Calculations on LiNbMoO6 (R3) with r²SCAN, static, by perturbation theory yield a zero-frequency second-order non-linear optical coefficient d of the powder of 22.89 pm/V and a static SHG coefficient d for parallel polarizations in the optimal direction of 29.87 pm/V.

With r²SCAN+rVV10, we obtain for KMn2AsSe (#107) a net spin moment of 0.00 μ_B/atom.

Calculations on V2WO8 (vanadium tungsten oxide) (#8) with DFT-r2SCAN yield a theoretical band gap of 1.62 eV.

With DFT-PBEsol, we obtain for Ti3O3N2 (Cmcm) a static relative permittivity of 40.6.

With DFT-PBEsol, we obtain for NaAl5Ge (sodium aluminum germanide) (#129) a net spin moment of 0.00 μ_B/atom.

With r²SCAN+rVV10, we obtain for KNaSb2S4 (#5) a formation energy of -0.82 eV atom⁻¹.

With DFT-HSE06, we obtain for SrHgO2 (R-3m) a formation energy of -1.72 eV atom⁻¹.

With the Wannier-Mott model (on r²SCAN's masses and permittivity), we obtain for Cd2PI (#112) a Wannier-Mott exciton radius of 35.0 Å and an exciton binding energy in the hydrogenic Wannier model of 0.032 eV.

Calculations on Cs3Ca2Cl7 (cesium calcium chloride) (#139) with r²SCAN+rVV10 yield a dn_avg/dP of 19.15 10⁻³ per GPa, a maximum stress-optic coefficient of 8.55 per TPa, a largest longitudinal-mode acousto-optic figure of merit of 10.57 10⁻¹⁵ s³/kg and a Brillouin figure (n⁷p²/ρv)_max of 198 10⁻⁹ m² s/kg.

Calculations on ReRh intermetallic (#187) with DFT-r2SCAN yield a formation energy of -0.13 eV atom⁻¹.

Calculations on tin(IV) sulfide (#122) with r²SCAN+rVV10 yield an average volume per atom of 27.0 A^3/atom.

Calculations on Cr2Se2IBr (Pmmm) with DFT-HSE06 yield a theoretical band gap of 0.61 eV.

With DFT-r2SCAN, we obtain for Na3TbTl4 (I-4m2) a formation energy of -0.27 eV atom⁻¹.

Calculations on Pd3CdTl2 (P6/mmm) (no spin) with DFT-r2SCAN yield a density ρ of 10.98 g/cm^3, a cohesive energy per atom of 3.19 eV atom⁻¹ and a DOS at EF of 0.34 per eV per atom.

With DFT-r2SCAN, we obtain for TmAg2AsS4 (#3) an average volume per atom of 21.1 A^3/atom.

Calculations on BaTc4P2 (Cmmm) with DFT-r2SCAN yield a theoretical band gap of 0.00 eV.

With DFT-r2SCAN, we obtain for TaAlB4 (tantalum aluminum boride) (#191) a formation energy of -0.38 eV atom⁻¹.

With DFT-r2SCAN, we obtain for CaAlGe (P-6m2) a formation energy of -0.53 eV atom⁻¹.

With DFT-HSE06, we obtain for TlCdAsTe3 (#7) a theoretical band gap of 0.96 eV.

Calculations on BaPbF4 (P4/mmm) with DFT-r2SCAN yield a density ρ of 6.29 g/cm^3, a formation energy with respect to competing phases of 7 meV/atom and a cohesive energy per atom of 4.76 eV atom⁻¹.

Calculations on BeICl (#142) with DFT-HSE06 yield a theoretical minimum vertical gap between the valence and conduction bands of 5.65 eV.

With DD-r²SCANH with spin-orbit coupling, we obtain for lithium cesium molybdate (#146) a theoretical band gap of 8.39 eV. Experiment gives CsLiMoO4 (F-43m) an optical gap of 4.2 eV (single crystal, optical absorption edge).

With DFT-r2SCAN, we obtain for δ1-molybdenum mononitride an average volume per atom of 10.1 A^3/atom. When MoN (P63mc) is measured, the volume is 10.01 Å³/atom (diffraction).

Calculations on Lu2RuZn (Fm-3m) with DFT-r2SCAN yield a ħω_p (r²SCAN) of 5.00 eV, a line resistivity at 8 nm linewidth and 300 K (square cross-section, r2SCAN) of 26.6 μΩ-cm, a ρph(77 K) from Ziman's formula with r2SCAN of 3.06 μΩ-cm, a r2SCAN phonon-limited TCR at 300 K of 0.349 % per K, a Drude mean free time of electrons at 300 K from the r2SCAN functional of 12.3 fs and a maximum-to-minimum directional resistivity ratio from the r²SCAN functional of 1.

With DFT-HSE06, we obtain for mercurous molybdate (#13) a theoretical band gap of 2.78 eV.

Calculations on NaCuSe (sodium copper selenide) (#129) (element: Cu) with PBEsol, harmonic yield a lowest q = 0 optical phonon frequency ω calculated with PBEsol (imaginary frequencies given as negative) of 49 cm-1, a GGA-PBEsol frequency of the top Gamma-point phonon excluding the LO shift of 188 cm-1, a lowest cell-doubling zone-boundary phonon frequency from PBEsol (imaginary frequencies given as negative) of 31 cm-1, a most negative phonon frequency (PBEsol, 0 if no imaginary modes) of 0 cm-1, an upper edge of the PBEsol phonon spectrum of 204 cm-1 and an average phonon frequency (PBEsol) of 127 cm-1.

Calculations on Pt13In9 intermetallic (#12) with r²SCAN, for the best-conducting or the mean polarisation (remark: above a zero of ε1 at 2.89 eV that is too damped to count) yield a lowest plasmon energy for the most conductive or the average polarisation of 12.26 eV.

With DFT-HSE06, we obtain for ScCr3Se4S2 (#2) a theoretical minimum vertical gap between the valence and conduction bands of 0.71 eV.

With DFT-r2SCAN, we obtain for ZrNb (P4/nmm) a net spin moment of 0.00 μ_B/atom.

With DFT-r2SCAN, we obtain for VReRhGa intermetallic (#216) a density ρ of 12.40 g/cm^3, a formation energy with respect to competing phases of 190 meV/atom, a cohesive energy per atom of 5.52 eV atom⁻¹ and a DOS at EF of 0.25 per eV per atom.

With r²SCAN+rVV10 with independent particles and HSE06's gap, where absorption reaches 1 per μm, we obtain for Ca2AgPCl2 (P63/mmc) an absorption onset (α = 1 μm⁻¹) of 1.70 eV.

Calculations on Hg3I (mercury iodide) (#43) with r²SCAN+rVV10 yield a density ρ of 9.69 g/cm^3, a cohesive energy per atom of 1.01 eV atom⁻¹ and a DOS at EF of 0.17 per eV per atom.